Calculated properties

## TiSeTe, 2D slab
GGA-PBE results
remark: doubtful
electron affinity (EA): 5.13 eV

## TiBiFe2O6 (titanium bismuth iron oxide) (space group #146), at a pressure of 3 GPa
GGA-PBE results
mean atomic volume: 11.6 Å^3/atom

## Mg2ZnO3 (magnesium zinc oxide) (space group #139), [100] axis strained by +1.6%, remaining dimensions unchanged
PBE0@PBE results
calculated bandgap: 4.95 eV

## Pb3Sn3S5Se (space group #8), ε_biax = -1.5% in the (001) plane
GGA-PBEsol results
strain-induced change in total energy: 3.641 meV atom⁻¹
average in-plane stress (σ_xx + σ_yy)/2 (tensile > 0): -1.555 GPa

## Fe5Pt2Ni4Ag (space group Pmm2), +1.5% shear strain between [010] and [001]
EAM (force field) results
strain-induced change in total energy: 0.692 meV atom⁻¹
shear stress τ: 1.222 GPa

## Li-Zr-Nb-Ag compound LiZrNbAg (space group #25), ε_biax = -1% in the (100) plane
WC results
average DOS within approximately ±0.2 eV of the Fermi level: 0.928 states/eV per atom

## TiPtSi2 (titanium platinum silicide) (space group #123)
GGA-PBE results
remark: without LO-TO splitting
top zone-centre optical mode: 341 cm-1

## Hf3AlN (hafnium aluminum nitride) (space group #63), ε_biax = +2.25% in the (001) plane
PET-OMat-S (machine-learned potential) results
mean atomic volume: 17.3 Å^3/atom

## ordered PbSe0.5Te0.5 (space group #12), C2/m ordering
GFN1-xTB (tight binding) results
mean atomic volume: 27.8 Å^3/atom

## SnSiO4 (space group Cmmm), +1% biaxial strain in the (010) plane
SevenNet-l3i5 (machine-learned potential) results
lowest optical phonon frequency at Γ (imaginary shown as negative): 161.4 cm-1

## ZnCd2Hg3S3Te3 (space group #8), ε_biax = -0.5% in the (001) plane
Stillinger-Weber (force field) results
strain-induced change in total energy: 0.478 meV atom⁻¹
average in-plane stress (σ_xx + σ_yy)/2 (tensile > 0): -0.556 GPa

## TiNiSi2 (space group P4/mmm), +1.5% biaxial strain in the (001) plane
GGA-PBEsol results
calculated bandgap: 0.00 eV

## B20 CoSi, ε_biax = -2% in the (001) plane
PET-MAD-S 1.6 (machine-learned potential) results
lowest optical phonon frequency at Γ (imaginary shown as negative): 197.1 cm-1

## PtPd2NiSi4 (platinum palladium nickel silicide) (space group #6), ε_biax = +3% in the (001) plane
PET-OMat-S (machine-learned potential) results
strain-induced change in total energy: 15.99 meV atom⁻¹
average in-plane stress (σ_xx + σ_yy)/2 (tensile > 0): 5.891 GPa

## RbSn2AsBr2 (space group #187)
GGA-PBEsol results
lowest optical phonon frequency at Γ (imaginary shown as negative): 43.38 cm-1

## LaLuAl2O6 (lanthanum lutetium aluminum oxide) (space group #155), ε_biax = -1.2% in the (0001) plane
GGA-PBE results
electron band mass: 1.54 m0

## Sn3TeSe5 (space group #156)
optB86b-vdW results
calculated bandgap: 0.00 eV

## Cr2SbBr2I (space group #25)
r²SCAN+rVV10 results
average DOS within approximately ±0.2 eV of the Fermi level: 0.342 states/eV per atom
electron spin polarization in an energy window around E_F: 80.05 %
largest on-site spin moment: 3.658 Bohr magnetons

## ordered SnSe1.5Te0.5, 2D slab
vdW-DF2 results
average DOS within approximately ±0.2 eV of the Fermi level: 0.225 states/eV per atom

## PbSrTi2O6 (space group P4/mmm)
SevenNet-0+D3(BJ) (machine-learned potential) results
formation enthalpy: -2.84 eV per atom

## LiNbO3 (space group C2/c)
GGA-PBE results
remark: doubtful: it includes the strain energy of another functional's geometry
formation enthalpy: -2.56 eV per atom
observed: LiNbO3 (rhombohedral, R3c): formation enthalpy = -1342 kJ/mol (powder, 298 K, oxide melt solution calorimetry with thermochemical cycle)

## CsPbCl3 (cesium lead chloride) (space group #140)
GGA-PBE results
formation enthalpy: -1.58 eV per atom

## ZrTaTe4 (zirconium tantalum telluride) (space group #164), uniaxially strained by +1.5% along [11-20]
GGA-PBE results
average DOS within approximately ±0.2 eV of the Fermi level: 0.558 states/eV per atom

## Ta2WCN2 (space group #38)
GGA-PBE results
unit-cell parameter a: 2.903 angstrom
lattice parameter b: 9.186 angstrom
cell parameter along the c axis: 5.189 angstrom
mass density: 14.06 g/cm^3
average distance from each atom to its closest neighbor: 2.071 angstrom
minimum distance from Ta to its nearest neighbors: 2.182 angstrom